[r2SCAN meta-GGA] ScCu4Au (space group F-43m): atomic volume = 14 A^3/atom
[HSE06+BSE] orthorhombic perovskite potassium niobate, +2.4% biaxial strain in the (001) plane: EB of the lowest-lying direct exciton = 0.538 eV, energy of the lowest optically active exciton = 3.753 eV, refractive index at 589 nm including excitonic effects = 2.372; vs experimental value: unstrained KNbO3 (Amm2): refractive index 2.33 (at 633 nm)
[optB86b-vdW] YAuSn (space group P6_3mc): atomic volume = 23 A^3/atom; vs experimental value: volume 22.87 Å³/atom (diffraction)
[PET-OMAD-S+D3(BJ) (machine-learned potential)] Ag2ZnSnS3Se (space group Cm): lowest zone-center optical phonon frequency (negative if imaginary) = 37.66 cm⁻¹
[r2SCAN meta-GGA] Sr4AsSbBr2 (space group P2/m): cell length a = 7.903 Å, unit cell dimension b = 4.672 Å, lattice parameter c = 8.114 Å, ρ_calc = 4.172 g cm⁻³, avg. NN distance rNN = 3.188 Å, β (conventional cell) = 110.1 °
[optB88-vdW] CaRuO4 (space group I41/a), +0.5% biaxial strain in the (001) plane: maximum atom-resolved spin moment = 0.963 Bohr magnetons
[r2SCAN meta-GGA] CaCuSi2 (space group P6_3/mmc): formation enthalpy = -0.3 eV/atom
[HSE06 hybrid DFT] Rb3K3OSe2 (space group Fmm2): atomic volume = 32 A^3/atom